First-principles data

Compound	Space group	System	Functional	Remark	Result	experiment
tetragonal In₂PSb	No. 115	-	PBE+D4	-	lowest zone-center optical phonon frequency (negative if imaginary) 43.92 cm^-1	-
rhombohedral Co₇Mo₃W₃	No. 160	+2% [0001] uniaxial strain	PET-OMat-S (machine-learned potential)	-	mean atomic volume 12.9 Å3/atom	-
rhombohedral CoIr	No. 166	under biaxial strain of -0.75% in the (0001) plane	PBE	not the ground state	ε⊥ (normal to the (0001) plane) 0.373 %	-
Zr3N	R-3c	-	PBEsol	-	elastic stiffness c33 234.8 GPa; elastic stiffness c44 74.98 GPa	-
InGaSc2N4	P-42m	-	PBE	-	elastic stiffness c33 178.2 GPa; elastic stiffness c44 64.17 GPa	-
rhombohedral GeS (germanium monosulfide)	No. 160	under biaxial strain of -0.75% in the (0001) plane	r²SCAN	doubtful: it relaxed to a cell whose proportions differ from the given one's by over 8%	mean atomic volume 21.4 Å3/atom	unstrained GeS (Pnma): volume = 20.48 Å³/atom (diffraction)
Pr3Ni2Ga2	Pbcm	-	PBE	-	E_form -0.48 eV/atom	-
monoclinic Al₃Ga₃InSb₇	No. 8	-	PBEsol	-	Sb-site bond length averaged over the 4 nearest neighbours 2.683 Å	-